Simulation summary

Calculations on Zr3Fe2 (space group P4/mmm, tetragonal) with r2SCAN yield an atomic volume of 17.6 Å³ per atom.

With r2SCAN+rVV10, we obtain for Na4AgBr5 (space group R-3m) an atomic volume of 25.2 Å³ per atom.

Calculations on FrAuI3 (space group I4/mmm, tetragonal) with r2SCAN+rVV10 yield an atomic volume of 41.0 Å³ per atom.

With r2SCAN, we obtain for Rh4IrPt5 (space group P-1, triclinic) an atomic volume of 14.5 Å³ per atom.

Calculations on C26H22N4O6 (space group P-1, triclinic) with r2SCAN+rVV10 yield an atomic volume of 9.0 Å³ per atom.

With r2SCAN, we obtain for Sr3Co2Ge7 (space group Cmmm) an atomic volume of 20.4 Å³ per atom.

Calculations on Sr2Ir4Sn3Ge (space group P-4m2, tetragonal) with r2SCAN yield an atomic volume of 21.5 Å³ per atom.

With r2SCAN, we obtain for YCr4C4 (space group I4/m, tetragonal) an atomic volume of 10.8 Å³ per atom.

Calculations on Ta15Nb (space group Cmmm, orthorhombic) with r2SCAN yield an atomic volume of 18.1 Å³ per atom.

Calculations on Ba8Pd3Au2 (space group Cmmm, orthorhombic) with r2SCAN yield an atomic volume of 37.1 Å³ per atom.

With r2SCAN+rVV10, we obtain for Ba2CuAuP2 (space group P-6m2, hexagonal) an atomic volume of 24.3 Å³ per atom.

Calculations on K3NaTl2Cl6 (space group C2/m, monoclinic) with r2SCAN+rVV10 yield an atomic volume of 29.6 Å³ per atom.

In the lab, SrPtCd (Pnma) shows a volume of 24.41 Å³/atom (298 K, diffraction). Calculations on SrPtCd (space group Pnma, orthorhombic) with r2SCAN yield an atomic volume of 24.3 Å³ per atom.

Calculations on MgPd3Au3 (space group P63/m) with r2SCAN yield an atomic volume of 16.3 Å³ per atom.

With r2SCAN+U, we obtain for RbIn2MoF8 (space group C2/m) an atomic volume of 17.1 Å³ per atom.

With r2SCAN+rVV10, we obtain for MgBi2 (space group C2/m, monoclinic) an atomic volume of 29.4 Å³ per atom.